Simulation summary

| compound | symmetry | case | method | remark | result | measured |
|---|---|---|---|---|---|---|
| ZnCu2GeS3Te | Cm | - | DFT (PBEsol) | - | formation energy -0.37 eV/atom | - |
| Hg2Cd4STe5 | P3m1 | +2% biaxial strain parallel to (0001), zero out-of-plane strain | DFT (r2SCAN) | - | average distance from each atom to its closest neighbor 2.797 Å; distance from sulfur to the closest atom in its first coordination shell 2.556 Å; maximum distance from S to its first-shell neighbors 2.764 Å | - |
| AlPd3Pt4 | I4/mmm | - | WC | - | density of states within about 0.2 eV of the Fermi energy 1.110 states/eV per atom | - |
| Cu3AsSe4 | I-42m | +1.6% uniaxial strain along [001], other dimensions held | hybrid DFT (HSE06) | - | elastic strain energy 1.446 meV per atom; uniaxial stress σ (positive in tension) 1.338 GPa | - |
| Zn3Al | R-3m | +1.5% (0001) biaxial strain | DFT (PBEsol) | doubtful: the k-mesh, or the interpolation on it, may be too coarse | elastic strain energy 3.367 meV per atom; average in-plane stress (tensile positive) 1.663 GPa | - |
| BaZnGe | P63/mmc | +2.4% biaxial strain in the (0001) plane | MACE-MPA-0 (machine-learned potential) | - | elastic strain energy 8.611 meV per atom; average in-plane stress (tensile positive) 1.921 GPa | - |
| HfCr2SiC4 | P3m1 | - | hybrid DFT (HSE06) | - | mean atomic volume 11.4 Å3/atom | - |
| α-WCl6 | - | external pressure of 8 GPa | rVV10 | without LO-TO splitting | ω_max(Γ) 423 cm⁻¹ | WCl6 (R-3) at ambient pressure: highest zone-centre phonon 409 cm⁻¹ (powder, 295 K, FT-Raman) |
| Ba4SiP | P4/mmm | - | DFT (PBEsol) | - | lowest optical phonon frequency at Γ (imaginary shown as negative) 33.81 cm⁻¹ | - |
| TiNbSi2 | C2/m | - | MS-B86bl | - | formation energy -0.42 eV/atom | - |
| W2Ag2CuAl3 | P4mm | - | DFT (r2SCAN) | - | 300 K lattice-scattering resistivity in the basal plane 52.87 μΩ-cm; phonon-limited electrical resistivity ρ_c at room temperature 56.27 μΩ-cm; EPC constant λ 0.314; 300 K electron mean free path 5.340 nm | - |
| ordered In0.6Ga0.4As0.8Sb0.2 | R3m | - | rVV10 | - | mean atomic volume 29.1 Å3/atom | - |
| SnSrBa | F-43m | - | AM05 | - | mean atomic volume 45.2 Å3/atom | - |
| Ga2Al3P2Bi3 | R3m | - | DFT (PBEsol) | without LO-TO splitting | ω_max(Γ) 340 cm⁻¹ | - |
| ordered Ga0.25Al0.75P0.75As0.25 | Pmm2 | - | OFR2 | - | formation energy -0.58 eV/atom | - |
| In2CuPSe2 | I-4m2 | - | hybrid DFT (HSE06) | - | calculated E_g^dir 0.846 eV; direction-averaged hole mass m_h (harmonic mean) 0.248 m₀ | - |